First-principles data

CsScHf3Te2S6 (space group P-3m1, #164) / r²SCAN+rVV10 / enthalpy of formation -1.72 eV atom⁻¹
Hf2CuSi2PSe (space group P4/nmm, #129) / r²SCAN+rVV10 / crystal density 8.57 g/cm^3 / E_hull (compound itself excluded from the hull) 13 meV/atom / atomization energy per atom 5.69 eV atom⁻¹ / DOS at the Fermi level 0.12 per eV per atom
K2BaTe2 (space group P212121, #19) / rev-vdW-DF2 / calculated energy band gap 1.91 eV
Ru2ZnSn (space group Fm-3m, #225) / r²SCAN+rVV10 / bulk modulus B0 210 GPa
Zr3GeO8 (space group I-42m, #121), V_O center / the study of a defect in DD-RSH-CAM (on r²SCAN's structures) / donor level below the CBM (DD-RSH-CAM) 2.94 eV / acceptor charge transition level (CTL) of the defect above EV in DD-RSH-CAM 5.85 eV / distance of the deepest charge transition level from the closer band edge, calculated with DD-RSH-CAM 2.94 eV
CuAu7(SeO3)8 (space group P-1) / HSE06 / calculated band gap including spin-orbit coupling 0.74 eV
γ-copper(I) iodide (space group F-43m, #216) / r2SCAN / magnetic moment 0.00 μB per atom
CsNaSe (space group P4/nmm, #129) / r²SCAN+rVV10 / magnetic moment 0.00 μB per atom
Cu2SiS3 (space group Imm2) / HSE06 / calculated Eg^dir 1.23 eV / crystal density 3.91 g/cm^3 / E_hull (compound itself excluded from the hull) 15 meV/atom [measured: Cu2SiS3 (Cc): band gap = 2.56 eV (powder); Cu2SiS3 (tetragonal): density = 3.63 g/cm³ (300 K, low-temperature allotrope)]
AgCuAl2S4 (space group I-42m, #121) / an optimally tuned hybrid (PBE-based) / optimally tuned short-range exact-exchange fraction 31.3 % / position variance ⟨r²⟩ − ⟨r⟩² of the tuning Wannier function 2.08 Å²
Y16MnGa15O48 (space group P1) / r²SCANh (remark: the magnetic order is undecided) / largest atomic magnetic moment 3.35 μ_B / μ_0M_s 0.05 T
La3Cu4Sn4 (space group Immm, #71) / r2SCAN / bulk modulus B0 77 GPa
CH3NH3TlGe2Cl6 (space group P1, #1) / r²SCAN+rVV10 / enthalpy of formation -0.75 eV atom⁻¹
CaCoNiSi2 (space group I-4m2, #119) / r2SCAN / volume per atom 15.1 A^3/atom
CuGaSiTe4 (space group I-4, #82) / r²SCAN+rVV10 / bulk modulus B0 41 GPa
LiNbO3-type zinc metastannate (space group R3c, #161) / r2SCAN / magnetic moment 0.00 μB per atom
Ca3MgAl8 (space group P-4m2, #115) / r2SCAN / bulk modulus B0 62 GPa
RbK2AuO (space group I212121, #24) / r2SCAN / enthalpy of formation -0.80 eV atom⁻¹
TaVBC(010) surface (space group Cmcm, #63) / r2SCAN (remark: on (010), O next to Ta, H to C) / adsorption energy ΔE_ads of H2O dissociated into neighboring fragments, calculated with r2SCAN -0.66 eV
CoNi2Zn (space group P4/mmm, #123) / r2SCAN / crystal density 8.85 g/cm^3 / E_hull (compound itself excluded from the hull) 85 meV/atom / atomization energy per atom 3.93 eV atom⁻¹ / DOS at the Fermi level 0.63 per eV per atom
Sc3Hf2N5 (space group R-3m, #166), neutral V_N center / r2SCAN / vacancy-induced change in total magnetic moment 0.00 μ_B
Ni7Pt5 (space group P2, #3) / r2SCAN / enthalpy of formation -0.10 eV atom⁻¹
Hf28N29 (space group R-3m, #166) / r²SCAN+rVV10 / volume per atom 11.7 A^3/atom
Hf12HgTl2Pb4B6Bi3 (space group P-6m2, #187) / r²SCAN+rVV10 / volume per atom 20.6 A^3/atom
LiAlO2 (lithium aluminate) (space group Fd-3m, #227) / DD-RSH-CAM / calculated minimum direct energy gap less the fundamental gap with the dielectric-dependent range-separated hybrid DD-RSH-CAM 0.02 eV
Sr4SnN4 (space group P-1, #2) / r2SCAN / bulk modulus B0 74 GPa
Ca4Lu2O7 (space group R-3m, #166) / r2SCAN / enthalpy of formation -3.42 eV atom⁻¹
Ba5Ir2O12 (space group R-3m, #166) / HSE06 / calculated energy band gap 1.06 eV
YNi3B2(11-22) surface (space group P6/mmm, #191), treated as non-magnetic / r2SCAN / surface formation energy 1.80 J/m2
TaSiAs (space group P4/nmm, #129) / r2SCAN / bulk modulus B0 159 GPa
ZnPtO3(0001) surface (space group R-3, #148), on: cation / r2SCAN / adsorption energy E_ads of H2O on a surface metal or metalloid cation -0.77 eV / adsorption energy E_ads of NH3 on a surface metal or metalloid cation -1.07 eV / adsorption energy difference (H2O minus NH3) at a metal or metalloid cation site 0.30 eV
CeNbC2 (space group Pnma, #62) / r2SCAN / magnetic moment 0.00 μB per atom